r2SCAN meta-GGA predicts that La2Mn2O7 (Cmc2_1) has a highest spin magnetic moment among all atomic sites of 2.850 Bohr magnetons.

DFT (PBE) gives Ga2AsSb (P3m1) (+3% biaxial strain parallel to (0001)) a length of lattice vector a of 4.350 Å, a length of lattice vector c of 6.888 Å, a density of 4.945 g/cm^3, a ⟨dNN⟩ of 2.580 Å, a shortest Ga–neighbor distance in the first coordination shell of 2.511 Å and a longest Ga bond length in the first coordination shell of 2.705 Å.

DFT (PBEsol) gives rock-salt hafnium mononitride (Fm-3m) a mean atomic volume of 11.3 Å³ per atom. Experiment gives HfN (Fm-3m) a volume of 11.53 Å³/atom (diffraction).

DFT (PBEsol) gives Cd4SeTe3 (P-4m2) a calculated direct band gap of 0.516 eV.

HSE03 gives ZrTiCo2As2 (P-4m2) a calculated Eg of 1.53 eV.

DFT (PBE) predicts that NaCoZr2F11 (C2/m) has a mean atomic volume of 14.7 Å³ per atom. When it is measured, the volume is 13.98 Å³/atom (293 K, diffraction).

DFT (PBEsol) gives TiCo2Al (P4/mmm) a polycrystalline longitudinal sound velocity of 6.902 km/s, a shear sound speed (polycrystalline) of 3.771 km/s and a θD from elastic constants of 547.5 K.

rev-vdW-DF2 gives PtPdSe4 (P2_1/c) a longest Se bond length in the first coordination shell of 2.479 Å.